Within MACE-MPA-0 (machine-learned potential), orthorhombic NdIr2Cd (Pmma) is found to have a formation energy from the elements of -0.37 eV/atom.
rhombohedral Cd4SnSe2Te3 (R3m) was studied in PET-OMAD-S (machine-learned potential) (remark: without LO-TO splitting), where its ω_max(Γ) equals 146 1/cm.
Within DFT-LDA, triclinic C18H12N4 (P-1) (at 2 gigapascals) is found to have a hole eff. mass (directional harmonic avg.) of 0.583 m_e.
Within hybrid DFT (HSE06), orthorhombic WCrPt6 (Pmm2) (remark: doubtful: it includes the strain energy of another functional's geometry) is found to have a formation energy from the elements of -0.32 eV/atom.
ZrPdCuTl (F-43m) (on the lattice of ZrPdAuTl) was studied in DFT (r2SCAN), where its average nearest-neighbor distance equals 2.914 Å and its Cu-site bond length averaged over the 8 nearest neighbours equals 2.914 Å.
Within DFT-LDA, tetragonal Ir4MgZnHf2 (I4/mmm) (at the lattice parameters of Ir4MgZnAl2) is found to have a density of states within about 0.2 eV of the Fermi energy of 0.176 states/eV per atom.
orthorhombic Mg3MnO4 (Pmmm) (+0.8% (010) biaxial strain) was studied in DFT (PBEsol), where its unit-cell parameter a equals 3.024 Å, its cell parameter along the b axis equals 4.232 Å, its c lattice constant equals 6.100 Å, its density equals 4.081 g/cm^3, its average nearest-neighbor distance equals 2.109 Å and its smallest first-neighbour distance of manganese equals 2.116 Å.
Within DFT (r2SCAN), tetragonal YbNi2Ge2 (I4/mmm) (+3% axial strain in the [001] direction) is found to have a unit-cell parameter a of 3.973 Å, a c lattice constant of 10.13 Å, a density of 9.054 g/cm^3, an average nearest-neighbor distance of 2.487 Å, a smallest first-neighbour distance of nickel of 2.335 Å and a d_max from Ni to its first coordination shell of 2.335 Å. In experiments on unstrained YbNi2Ge2 (tetragonal ThCr2Si2-type, I4/mmm), a = 4.001, c = 9.733 Å.
Within SG4, monoclinic InYSe2 (C2/c) (remark: doubtful: it includes the strain energy of another functional's geometry) is found to have a formation energy from the elements of -1.06 eV/atom.
Hf4O (Pm-3m) was studied in SCAN+rVV10, where its computed bandgap equals 0.00 eV.
tetragonal CaPt2AlSi (P4/nmm) was studied in DFT (r2SCAN) (remark: without LO-TO splitting), where its ω_max(Γ) equals 358 1/cm.
tetragonal Sr3AsClBr2 (P4/mmm) (-0.5% (001) biaxial strain) was studied in MACE-MPA-0 (machine-learned potential), where its mean atomic volume equals 34.5 Å^3/atom.